Within DFT-PBEsol, orthorhombic FeCoB2 in Amm2 is found to have a cell volume per atom of 7.7 Å³ per atom.

orthorhombic KScSn2O6 in Amm2 was studied in DFT-HSE06, where its calculated band-gap energy equals 2.50 eV.

L12 MnPt3 was studied in vdW-DF-C09, where its magnetic moment equals 1.04 μ_B/atom. In the lab, it shows a net moment of 1.01 μB/atom (give or take 0.08, on a bulk sample).

Y2Sc4InN7 in Cm (-2.25% uniaxial strain along [100], other dimensions held) was studied in DFT (LDA), where its hole effective mass (harmonic mean over directions) equals 0.512 mₑ, its energy difference ΔE with respect to the unstrained lattice equals 7.806 meV per atom and its uniaxial stress (tension positive) equals -9.350 GPa.

Within PET-OMat-S (machine-learned potential), B2 LaMg is found to have a G_VRH of 14.84 GPa, a Hill-averaged Young's modulus of 38.63 GPa, an elastic stiffness c11 of 38.18 GPa, an elastic stiffness c12 of 29.63 GPa, an elastic stiffness c44 of 31.80 GPa and a Poisson's ratio from the Hill-averaged bulk and shear moduli of 0.302.

monoclinic HgZn7S6Se2 in Cm was studied in SevenNet-l3i5+D3(BJ) (machine-learned potential), where its G_VRH equals 23.57 GPa and its Hill-averaged Young's modulus equals 63.46 GPa.

Within DFT-PBEsol, rhombohedral Mg2Zn3S4Se in R3m is found to have a calculated band-gap energy of 1.80 eV.

tetragonal SrCaZr2O6 in P4/mmm was studied in MACE-MPA-0 (machine-learned potential) (remark: without LO-TO splitting), where its top zone-centre optical mode equals 798 cm^-1.

Within DFT-PBE, Ni in Fm-3m is found to have a DOS near E_F (about ±0.2 eV) of 1.699 states/eV per atom, a mean Fermi velocity ⟨v_F⟩ of 2.770 10⁵ m/s, a spin polarization P close to the Fermi level of -79.73 %, a G_VRH of 94.36 GPa, a Hill-averaged Young's modulus of 244.0 GPa and an elastic stiffness c11 of 275.2 GPa. In experiments on it, the shear modulus is 80 GPa, the Young's modulus is 210 GPa (298 K) and the C11 is 250 GPa (single crystal, 298 K, demagnetised).

Within DFT-PBEsol, alpha-cristobalite silica in P4_12_12 (+1.12% shear strain between [110] and [001]) is found to have an effective mass of electrons of 0.54 mₑ. In experiments on SiO2 (amorphous), the electron mass is 0.5 m_e (film, tunnelling effective mass, thermally grown thin oxide, Fowler-Nordheim tunnelling).

VSi3C4 in P3m1 was studied in MACE-MPA-0 (machine-learned potential), where its G_VRH equals 103.9 GPa, its Hill-averaged Young's modulus equals 265.1 GPa, its elastic stiffness c11 equals 363.5 GPa, its elastic stiffness c12 equals 124.3 GPa, its elastic stiffness c13 equals 103.9 GPa and its elastic stiffness c33 equals 383.1 GPa.

V2TaTiC4 in P2/c (+1.5% biaxial strain in the (100) plane, other dimensions held) was studied in DFT-PBE, where its nearest-neighbor distance averaged over all atoms equals 2.131 Å, its shortest V nearest-neighbour distance equals 2.104 Å and its d_max from V to its first coordination shell equals 2.172 Å.

Within rev-vdW-DF2, cubic double perovskite BYNO (-1% biaxial strain in the (111) plane) is found to have an energy difference ΔE with respect to the unstrained lattice of 2.565 meV per atom and a direction-averaged in-plane stress σ_ip (positive for tension) of -2.696 GPa.

Within WC, bunsenite (nickel oxide) (-3% biaxial strain in the (110) plane) is found to have a DOS near E_F (about ±0.2 eV) of 0.686 states/eV per atom, a mean Fermi velocity ⟨v_F⟩ of 3.242 10⁵ m/s, a spin polarization P close to the Fermi level of -5.20 % and a largest local spin magnetic moment μ_spin of 1.314 μB. Experiment gives unstrained NiO (rhombohedrally distorted rocksalt, antiferromagnetic, Fm-3m) an ordered moment of 1.9 μB (for Ni, 7.7 K, neutron powder diffraction).

Within WC, monoclinic CoAl4 in C2/m (at 10 GPa) is found to have a calculated band-gap energy of 0.00 eV.

Within DFT-r2SCAN, In4AlAs5 in R3m (+3% shear strain between [0001] and [1-100]) is found to have a calculated minimum direct band gap of 0.392 eV.

tetragonal PZT 50/50 in P4/mmm was studied in DFT-PBE, where its cell volume per atom equals 13.6 Å³ per atom.

Within PBE0@PBE, rhombohedral CdZnSn2O6 in R3 (+4.5% shear strain between [11-20] and [0001]) is found to have a calculated minimum direct band gap of 3.451 eV.

Within rev-vdW-DF2, trigonal SnWS4 in P3m1 is found to have an enthalpy of formation of -0.49 eV atom⁻¹.

6H-ZnS in P63mc (-4.5% biaxial strain in the (0001) plane) was studied in DFT-PBE, where its effective mass of electrons equals 0.18 mₑ. In experiments on unstrained ZnS (hexagonal (C6v)), the electron mass is 0.28 m_e (single crystal).

tetragonal NaPb in P4/mmm was studied in PET-MAD-S 1.6 (machine-learned potential), where its enthalpy of formation equals -0.23 eV atom⁻¹. In experiments on NaPb (I41/acd), the formation enthalpy is -11 kcal/mol (298 K).

Within r²SCAN+SOC, rhombohedral Zr3Mo3Bi2 in R32 (-1% biaxial strain in the (0001) plane) (remark: doubtful) is found to have a DOS near E_F (about ±0.2 eV) of 0.504 states/eV per atom.

chalcopyrite zinc germanium arsenide (+4.5% biaxial strain in the (001) plane, other dimensions held) was studied in SevenNet-l3i5 (machine-learned potential), where its energy difference ΔE with respect to the unstrained lattice equals 35.34 meV per atom and its direction-averaged in-plane stress σ_ip (positive for tension) equals 4.819 GPa.

Within rev-vdW-DF2, trigonal InGa3N3Sb in P3m1 (-0.5% biaxial strain in the (0001) plane) is found to have a lattice strain Δd/d_0 of the (0001) planes of 0.138 %.